DFT results

Co1 Cu1 (P-3m1, No. 164) was studied in GGA-PBE, where its V/N equals 11.4 A^3/atom.
Ti5C2N3 (R-3m) was studied in r²SCAN, where its V/N equals 9.8 A^3/atom.
Cd1 F2 (P42/mnm, No. 136) (+1.2% (001) biaxial strain) was studied in GGA-PBEsol, where its V/N equals 15.6 A^3/atom. As measured, unstrained Cd1 F2 (Fm-3m) has a volume of 13.03 Å³/atom (diffraction).
Ga1 Se4 Tl2 Y1 (P2/m, No. 10) was studied in GGA-PBEsol, where its V/N equals 26.0 A^3/atom.
Within rev-vdW-DF2, N6 Ta5 W1 (Pmm2, No. 25) is found to have a V/N of 10.6 A^3/atom.
Within GGA-PBE, Ge2 Ni1 Pt2 (Amm2, No. 38) (-0.5% uniaxial strain parallel to [100]) is found to have a V/N of 15.6 A^3/atom.
Within GGA-PBEsol, ordered Rb0.5Li0.5F (C2/c, No. 15) (+2.4% uniaxial strain parallel to [100]) is found to have a V/N of 15.7 A^3/atom. As measured, unstrained Rb0.5Li0.5F (C2/c) has a volume of 15.92 Å³/atom (diffraction).
Ge2 Sc2 Te5 (R3m, No. 160) was studied in LDA, where its V/N equals 27.2 A^3/atom.
cubic SrHfO3 (Pm-3m) was studied in GGA-PBE, where its V/N equals 14.0 A^3/atom.
Ge2 Hf1 O8 Zr1 (I-4, No. 82) was studied in revTPSS, where its V/N equals 10.6 A^3/atom.
Within PET-OMat-S (machine-learned potential), Ca1 Mo6 S8 (R-3, No. 148) is found to have a V/N of 18.7 A^3/atom.
In2ScAlO6 (P4/mmm) was studied in GGA-PBE, where its V/N equals 11.9 A^3/atom.
Within r²SCAN, Ir1 Ni1 Si2 Ti2 (Pmn21, No. 31) (-3% (100) biaxial strain) is found to have a V/N of 13.4 A^3/atom.
InGaNAs (R3m) (+2% biaxial strain in the (11-20) plane) was studied in PET-OMat-S (machine-learned potential), where its V/N equals 19.7 A^3/atom.
Co1 Mo1 Ru2 (P-6m2, No. 187) was studied in GGA-PBEsol, where its V/N equals 13.2 A^3/atom.
Within GGA-PBEsol, Ag1 Cu4 Pt1 (Pm, No. 6) is found to have a V/N of 12.9 A^3/atom.
Within GGA-PBE, O5 Sb1 Ta1 (I4mm, No. 107) is found to have a V/N of 19.2 A^3/atom.
rock-salt SrO (Fm-3m) (-1% uniaxial strain along [001]) was studied in SCAN, where its V/N equals 17.1 A^3/atom. In experiments on unstrained SrO (Fm-3m), the volume is 17.18 Å³/atom (diffraction).
Within r2SCAN+rVV10, β-GaN is found to have a V/N of 11.4 A^3/atom. In experiments on GaN (P63mc), the volume is 11.52 Å³/atom (diffraction).
ZnCdTe2 (P-4m2) was studied in Stillinger-Weber (force field), where its V/N equals 31.1 A^3/atom.
Ni3 Ru3 Sc1 Zr1 (P-4m2, No. 115) (under an applied pressure of 2.5 GPa) was studied in PET-MAD-S 1.6 (machine-learned potential), where its V/N equals 13.7 A^3/atom.
Within PET-MAD-S 1.6 (machine-learned potential), Tl3TaSe4 (I-43m) is found to have a V/N of 31.7 A^3/atom.
ordered Mg0.5Zn0.5Se (R3m, No. 160) (+0.75% (0001) biaxial strain) was studied in LDA, where its V/N equals 23.7 A^3/atom.
ordered Zr0.5Ti0.5S2 (I-4m2, No. 119) (-1% (110) biaxial strain) was studied in GGA-PBEsol, where its V/N equals 20.8 A^3/atom.